Au7P10I (P-62m): calculated and measured properties

### Volume
| source | value | notes |
|---|---|---|
| DFT (r2SCAN) | 21.04 Å³/atom | calculated |
| measured | 20.36 Å³/atom | diffraction |